Ba₂RuNbO₆ [P4/mmm], +2% biaxial strain in the (001) plane by SevenNet-l3i5 (machine-learned potential) -> cell volume per atom 14.3 A^3/atom
cubic ReO3 [Pm-3m], +1% uniaxial strain along [001] by MACE-MPA-0 (machine-learned potential) -> frequency of the lowest Γ-point optical mode (negative values denote imaginary frequencies) 195.8 cm⁻¹
ordered WTaSi₁.₅Ge₀.₅ [Pmm2] by BLYP (remark: doubtful: it relaxed to a cell whose proportions differ from the given one's by over 8%) -> E_f 0.07 eV atom⁻¹
L10 FePd [P4/mmm] by PBEsol -> density 10.24 g cm⁻³, mean NN distance 2.643 Å, lattice parameter a 2.663 Å, unit-cell edge length c 3.710 Å, shortest interatomic distance involving Pd 2.643 Å; vs experiment: a = 2.73, c = 3.73 Å (L1_0, small primitive tetragonal cell)
InGa₃Al₂N₆ [Cm] by mBJ (remark: doubtful) -> harmonic mean of the directional hole effective masses 0.833 m0
cubic perovskite CsPbF₃, +1% biaxial strain in the (001) plane by MACE-MPA-0 (machine-learned potential) (remark: without LO-TO splitting) -> highest optical phonon frequency at Γ 141 cm⁻¹
alpha-PbO2-type SnO2 [Pbcn] by RPBE -> calculated band gap 1.42 eV; vs experiment: SnO2 (Pbcn): band gap = 3.74 eV (film, optical transmission)
GaBP₂ [R3m], -2% biaxial strain in the (0001) plane by PBE+D4 (remark: doubtful: the gap is so narrow that the bands may be crossed or inverted) -> calculated band gap 0.05 eV
HfSiC₂ [P3m1], on the lattice of TiSiC2 by WC -> CBM effective mass 0.69 m0
AgCrS₂ [C2/m], +1.2% biaxial strain in the (001) plane by PBEsol -> lattice parameter a 14.94 Å, cell length b 3.475 Å, unit-cell edge length c 5.695 Å, density 5.113 g cm⁻³, mean NN distance 2.354 Å, minimum first-shell coordination distance d_min of S 2.351 Å
HfMoCN [P3m1], -1% biaxial strain in the (0001) plane by PET-OMat-S (machine-learned potential) -> cell volume per atom 11.0 A^3/atom
SnSi₂CGe₂ [P3m1] by PBE+SOC -> calculated band gap 0.00 eV
CrB-type ThPt by MACE-MPA-0 (machine-learned potential) -> VRH shear modulus G 21.60 GPa, aggregate Young's modulus Y (VRH) 60.97 GPa, ν (Hill average) 0.412, polycrystalline longitudinal elastic wave velocity vl 3.157 km s⁻¹, transverse wave speed cT in a polycrystalline solid 1.224 km s⁻¹, Debye temperature (elastic) 142.1 K
Ti2Si3C5 [R3m] by rSCAN (remark: doubtful) -> harmonic mean of the directional hole effective masses 0.733 m0
InS [I4/mcm] by PBEsol -> cell volume per atom 24.0 A^3/atom; vs experiment: InS (Pnnm): volume = 23.29 Å³/atom (diffraction)
LaSiGeTaO8 [I-4m2] by HSE06 -> calculated direct band gap 4.728 eV
PdAg3 [I4/mmm] by LDA -> calculated band gap 0.00 eV
Mn₂FeTe₃ [R32], -0.75% biaxial strain in the (0001) plane by r2SCAN -> net magnetic moment μ 1.82 Bohr magnetons per atom
KLiMn3O7 [Fmmm] by PBE+U -> cell volume per atom 10.9 A^3/atom
CdCl2 [R-3m], +2% uniaxial strain along [11-20], other dimensions held by PBE+D3(BJ) (remark: without LO-TO splitting) -> highest optical phonon frequency at Γ 220 cm⁻¹
ordered CuGa₀.₅Al₀.₅O₂ [P3̄m1] by PBEsol -> compression modulus 175 GPa
In5AsSb4 [Imm2], on the lattice of Ga5AsSb4 by PBE -> calculated band gap 0.31 eV
SbBiSe₂Te [R3m] by r2SCAN+D3(BJ) -> calculated band gap 0.47 eV; vs experiment: SbBiSe2Te (phase not stated): band gap = 0.3 eV (single crystal, approximate, bulk gap of topological insulator)
Li3Ag2F5 [Immm], -0.8% biaxial strain in the (001) plane by PBEsol -> largest Ag–ligand distance in the first coordination shell 2.624 Å, ε⊥ (normal to the (001) plane) 0.667 %